Computed values

1. Si2CGe in P3m1: PBEsol a 3.444 angstrom, c 17.64 angstrom, ρ 3.872 g/cm^3, average nearest-neighbour interatomic distance 2.050 angstrom, distance from germanium to the closest atom in its first coordination shell 2.262 angstrom, largest Ge–ligand distance in the first coordination shell 2.382 angstrom
2. Tl4PbTe3 in I4/mcm, +0.75% biaxial strain in the (001) plane: r²SCAN a 9.027 angstrom, c 13.23 angstrom, ρ 8.673 g/cm^3, average nearest-neighbour interatomic distance 3.222 angstrom, distance from thallium to the closest atom in its first coordination shell 3.193 angstrom, largest Tl–ligand distance in the first coordination shell 3.728 angstrom [experimental value: unstrained Tl4PbTe3 (tetragonal, I4/mcm): a = 8.841, c = 13.056 Å (X-ray diffraction), density 9.07 g/cm³ (experimental density)]
3. Ba2HfPbO6 in P4/mmm, +2% biaxial strain in the (001) plane: PBE a 4.357 angstrom, c 8.435 angstrom, ρ 7.845 g/cm^3, average nearest-neighbour interatomic distance 2.306 angstrom, distance from barium to the closest atom in its first coordination shell 3.018 angstrom, largest Ba–ligand distance in the first coordination shell 3.081 angstrom
4. NbMnP in Pnma, -2% uniaxial strain along [010]: PBE a 6.233 angstrom, b-axis lattice constant 3.504 angstrom, c 7.214 angstrom, ρ 7.539 g/cm^3, average nearest-neighbour interatomic distance 2.386 angstrom, distance from manganese to the closest atom in its first coordination shell 2.287 angstrom [experimental value: NbMnP (orthorhombic Pnma): a = 6.166, b = 3.533, c = 7.22 Å (9 K, Pnma setting, diffraction, on the paper's own axes)]
5. Al2CS in R3m, +0.5% uniaxial strain along [1-100]: PBE a 3.472 angstrom, c 18.21 angstrom, ρ 2.577 g/cm^3, average nearest-neighbour interatomic distance 2.048 angstrom, distance from sulfur to the closest atom in its first coordination shell 2.325 angstrom, largest S–ligand distance in the first coordination shell 2.611 angstrom
6. NaSn2As2 in R-3m: r²SCAN a 4.028 angstrom, c 27.65 angstrom, ρ 5.261 g/cm^3, average nearest-neighbour interatomic distance 2.769 angstrom [experimental value: a = 4.004, c = 27.594 Å (trigonal layered, SnAs bilayers, hexagonal setting, powder XRD)]
7. MgNi3Zn3O8 in R-3m: PBE+U a 5.978 angstrom, c 14.52 angstrom
8. Al3As2Sb in Imm2, -1% uniaxial strain along [010]: PBEsol a 4.135 angstrom, b-axis lattice constant 12.27 angstrom, c 5.863 angstrom, ρ 3.937 g/cm^3, average nearest-neighbour interatomic distance 2.486 angstrom, distance from arsenic to the closest atom in its first coordination shell 2.458 angstrom
9. CePbAl2O6 in R32, -3.6% biaxial strain in the (0001) plane: PBE a 5.208 angstrom, c 13.42 angstrom, ρ 7.856 g/cm^3, average nearest-neighbour interatomic distance 1.978 angstrom, distance from cerium to the closest atom in its first coordination shell 2.258 angstrom, largest Ce–ligand distance in the first coordination shell 2.258 angstrom
10. Hf3ZrNb2N6 in P3m1, +2.4% biaxial strain in the (0001) plane: r²SCAN a 3.252 angstrom, c 15.22 angstrom, ρ 10.68 g/cm^3, average nearest-neighbour interatomic distance 2.248 angstrom, largest Hf–ligand distance in the first coordination shell 2.298 angstrom, ε_⊥ (normal to the (0001) plane) -2.302 %
11. Cd2SSe in P3m1, +0.5% uniaxial strain along [0001]: PBEsol a 4.197 angstrom, c 6.900 angstrom, ρ 5.299 g/cm^3, average nearest-neighbour interatomic distance 2.549 angstrom, distance from cadmium to the closest atom in its first coordination shell 2.523 angstrom, largest Cd–ligand distance in the first coordination shell 2.638 angstrom
12. MgPtAgGa in F-43m, at 4 GPa: PBEsol a 6.271 angstrom, ρ 10.69 g/cm^3, average nearest-neighbour interatomic distance 2.715 angstrom, distance from platinum to the closest atom in its first coordination shell 2.715 angstrom, largest Pt–ligand distance in the first coordination shell 2.715 angstrom, volumetric strain -2.902 %
13. ThPd in Pnma: r²SCAN a 7.306 angstrom, b-axis lattice constant 4.573 angstrom, c 5.846 angstrom, ρ 11.51 g/cm^3, average nearest-neighbour interatomic distance 2.990 angstrom, distance from thorium to the closest atom in its first coordination shell 3.026 angstrom [experimental value: a = 7.249, b = 4.571, c = 5.856 Å (diffraction, on the paper's own axes)]
14. Sn4Ge3 in C2/m: PBE a 13.53 angstrom, b-axis lattice constant 4.354 angstrom, c 6.704 angstrom, ρ 6.440 g/cm^3, average nearest-neighbour interatomic distance 2.918 angstrom, angle β between the conventional lattice vectors a and c 115.3 degrees
15. CrMn3O8 in C2/m, -0.8% uniaxial strain along [001]: PBE a 8.936 angstrom, b-axis lattice constant 5.768 angstrom, c 4.396 angstrom, ρ 5.053 g/cm^3, average nearest-neighbour interatomic distance 1.892 angstrom, distance from chromium to the closest atom in its first coordination shell 1.901 angstrom
16. NbSi5C3Ge3 in P3m1: rev-vdW-DF2 a 3.016 angstrom, c 22.52 angstrom, ρ 4.563 g/cm^3, average nearest-neighbour interatomic distance 2.166 angstrom
17. Al2Se3 in P-3m1, +2.4% uniaxial strain along [1-100]: PBE+D3(BJ) a 3.713 angstrom, c 9.204 angstrom, ρ 4.463 g/cm^3, average nearest-neighbour interatomic distance 2.504 angstrom, distance from selenium to the closest atom in its first coordination shell 2.448 angstrom, largest Se–ligand distance in the first coordination shell 2.819 angstrom [experimental value: unstrained Al2Se3 (defect wurtzite, P63mc): density 3.91 g/cm³]
18. LiAg7O4 in C2/m, -1.5% biaxial strain in the (100) plane: PBEsol a 6.565 angstrom, b-axis lattice constant 6.693 angstrom, c 8.997 angstrom, ρ 6.940 g/cm^3, average nearest-neighbour interatomic distance 1.972 angstrom, distance from silver to the closest atom in its first coordination shell 2.034 angstrom
19. RbLiAu2 in P4/mmm, at 4 GPa: PBEsol a 3.170 angstrom, c 7.786 angstrom, ρ 10.32 g/cm^3, average nearest-neighbour interatomic distance 2.785 angstrom, distance from gold to the closest atom in its first coordination shell 2.657 angstrom, largest Au–ligand distance in the first coordination shell 2.854 angstrom
20. BaSrTi2O6 in Pm: PBEsol a 3.959 angstrom, b-axis lattice constant 3.926 angstrom, c 7.902 angstrom, ρ 5.634 g/cm^3, average nearest-neighbour interatomic distance 2.061 angstrom, angle β between the conventional lattice vectors a and c 90.15 degrees
21. PbZnBiBr in P-6m2: rev-vdW-DF2 a 3.600 angstrom, c 21.12 angstrom, ρ 7.868 g/cm^3, average nearest-neighbour interatomic distance 2.907 angstrom
22. Ba3ZnV2O9 in P-3m1: PBE+U a 5.683 angstrom, c 6.981 angstrom
23. YSc2GaN4 in C2/m: PBEsol a 10.22 angstrom, b-axis lattice constant 4.542 angstrom, c 9.000 angstrom, ρ 5.396 g/cm^3, average nearest-neighbour interatomic distance 2.184 angstrom, angle β between the conventional lattice vectors a and c 116.2 degrees
24. CuInO2 in P3m1: PBEsol a 3.434 angstrom, c 5.342 angstrom, ρ 6.403 g/cm^3, average nearest-neighbour interatomic distance 2.059 angstrom, distance from oxygen to the closest atom in its first coordination shell 2.005 angstrom, largest O–ligand distance in the first coordination shell 2.186 angstrom